We ran DFT-LDA on L10 NiCu and found that its average Fermi velocity is 2.959 10⁵ m/s. When YBi2 (space group Cmce) is calculated with DFT (PBEsol), the formation energy from the elements is -0.62 eV atom⁻¹. When Mn₂PtPd (space group #47) is calculated with MACE-MPA-0 (machine-learned potential) (remark: not the ground state), the bulk modulus K is 168 GPa. When FeP₂ (space group #58) (at the lattice parameters of FeAs₂) is calculated with r2SCAN meta-GGA, the hole eff. mass (directional harmonic avg.) is 1.617 m0. As measured, MgZn2O3 (alloy, P63mc) has a band gap of 3.99 eV (film, optical transmission). We ran DFT-LDA on MgZn2O3 (space group P63mc) and found that its computed band gap is 1.28 eV. We ran DFT (PBEsol) on ordered In₀.₇₅Al₀.₂₅N (space group #156) (remark: doubtful: the gap is so narrow that the bands may be inverted) and found that its hole eff. mass (directional harmonic avg.) is 0.122 m0. We ran vdW-DF-cx on NbWSTe₃ (space group #156) and found that its computed band gap is 0.00 eV. When ordered Sn₀.₃₇₅Ge₀.₆₂₅ (space group #156) (+2.25% uniaxial deformation along [11-20]) is calculated with PW91, the average DOS within approximately ±0.2 eV of the Fermi level is 0.121 states/eV per atom. When MgAg₂GeTe₄ (space group #82) (biaxially strained by -2.4% in the (001) plane) is calculated with PET-MAD-S 1.6 (machine-learned potential), the E_strain is 4.482 meV/atom and the half-trace of the in-plane stress tensor (compression negative) is -0.952 GPa. When Ba₃HfZr₂O₉ (space group #65) (biaxially strained by -0.5% in the (001) plane) is calculated with DFT (PBE), the longest O–neighbour distance in the first coordination sphere is 2.118 Å and the strain component in the direction normal to (001) is 0.274 %. When CaBe2As2 (space group P-3m1) (+2% uniaxial strain along [0001]) is calculated with DFT (PBEsol), the volume per atom is 17.6 Å3/atom. Experiment gives unstrained MgO (Fm-3m) a band gap of 8.0 eV (probably optical gap). When wurtzite MgO (space group #186) (+4.5% [11-20]/[1-100] shear strain) is calculated with HSE06@PBE, the computed minimum direct band gap is 5.064 eV. When Ba₃SnTi₂O₉ (space group #123) (at a pressure of 4 GPa) is calculated with DFT (PBE), the dilatation ΔV/V is -2.434 %. We ran DFT (PBEsol) on RbTlO (space group #129) (remark: doubtful) and found that its static dielectric constant is 7.0. When a 2D sheet of GeTe is calculated with MACE-MPA-0 (machine-learned potential) (remark: doubtful: it relaxed to a cell whose proportions differ from the given one's by over 8%), the in-plane ⟨Y_2D⟩ is 23.30 N/m. We ran DFT (PBEsol) on MoAg (space group Cmmm) and found that its formation energy from the elements is 0.46 eV atom⁻¹. We ran PBE0@PBE on Sr₂HfSnO₆ (space group #87) (-1% uniaxial deformation along [110]) and found that its computed minimum direct band gap is 6.393 eV. When In2ScAlN4 (space group Pm) (+1% biaxial strain in the (100) plane) is calculated with PET-OMAD-S (machine-learned potential), the E_strain is 2.423 meV/atom and the half-trace of the in-plane stress tensor (compression negative) is 2.731 GPa. When ordered Sn₀.₅Ge₀.₅O₂ (space group #65) is calculated with WC, the volume per atom is 11.1 Å3/atom. When Ti₂Mo₂SeTe₇ (space group #156) (-2.4% biaxial strain in (0001), no Poisson relaxation) is calculated with DFT-LDA, the average DOS within approximately ±0.4 eV of the Fermi level is 0.517 states/eV per atom, the E_strain is 13.62 meV/atom and the half-trace of the in-plane stress tensor (compression negative) is -3.800 GPa. When a 2D sheet of ReNbS₂Te₂ is calculated with MACE-MPA-0 (machine-learned potential), the formation energy from the elements is -0.43 eV atom⁻¹. When BaHgS₂ (space group #166) is calculated with DFT (PBEsol), the bulk modulus K is 28 GPa. When cubic AgTaO₃ (biaxially strained by +4.5% in the (001) plane) is calculated with GW (G0W0 from PBE), the computed band gap is 2.31 eV. When LiBaH3 (space group Pm-3m) is calculated with r2SCAN meta-GGA, the computed minimum direct band gap is 3.059 eV.